Simulation summary

Sr2TiNbO6 (P4/mmm)
functional: PBE
electronic density of states near the Fermi level (within about 0.2 eV): 0.209 states/eV per atom

Nb₂SiS (Imm2, No. 44), on the lattice of Nb2GeS
functional: revTPSS
remark: doubtful
electronic density of states near the Fermi level (within about 0.2 eV): 0.183 states/eV per atom

barium titanium vanadium sulfide (Ba₂TiVS₆) (P3̄m1, No. 164), +2% biaxial strain in the (0001) plane
functional: PBEsol
remark: doubtful
electronic density of states near the Fermi level (within about 0.2 eV): 0.357 states/eV per atom
DOS spin polarization near E_F: 36.19 %

zirconium tin sulfide (ZrSnS₄) (Cmmm, No. 65), on the lattice of VSnS4
functional: PBE
electronic density of states near the Fermi level (within about 0.2 eV): 0.095 states/eV per atom

InZr₂C MAX phase
functional: LDA
electronic density of states near the Fermi level (within about 0.2 eV): 0.295 states/eV per atom

zirconium titanium germanide (ZrTiGe₂) (P4/mmm, No. 123)
functional: PBE
electronic density of states near the Fermi level (within about 0.2 eV): 0.297 states/eV per atom
arithmetic mean of the Voigt and Reuss shear moduli: 35.87 GPa
Hill-averaged Young's modulus: 96.87 GPa
total-energy difference E − E_P6̄m2: 42.48 meV/atom

NiFe intermetallic (R3̄m, No. 166)
functional: PBEsol
electronic density of states near the Fermi level (within about 0.2 eV): 0.921 states/eV per atom
mean carrier speed at the Fermi energy: 3.399 10⁵ m/s
DOS spin polarization near E_F: -61.78 %
max. atomic spin moment m_s: 2.544 μB
expt.: NiFe (alloy, Fm-3m): ordered moment = 2.6 μB (for Fe, neutron diffuse scattering)

bismuth iridium manganese oxide (Bi₂IrMnO₆) (P4mm, No. 99)
functional: revPBE
electronic density of states near the Fermi level (within about 0.2 eV): 0.363 states/eV per atom
DOS spin polarization near E_F: 22.22 %
max. atomic spin moment m_s: 3.446 μB

Zr2NbN3 (P-3m1)
functional: PBE
electronic density of states near the Fermi level (within about 0.2 eV): 0.378 states/eV per atom

tantalum niobium telluride (TaNbTe₄), ultrathin sheet
functional: PBE
electronic density of states near the Fermi level (within about 0.2 eV): 0.928 states/eV per atom

In₂Cu intermetallic (Fm3̄m, No. 225)
functional: PBEsol
electronic density of states near the Fermi level (within about 0.2 eV): 0.332 states/eV per atom
mean carrier speed at the Fermi energy: 12.79 10⁵ m/s

tungsten molybdenum boride (WMoB) (P3m1, No. 156)
functional: revTPSS
electronic density of states near the Fermi level (within about 0.2 eV): 0.400 states/eV per atom
mean carrier speed at the Fermi energy: 5.831 10⁵ m/s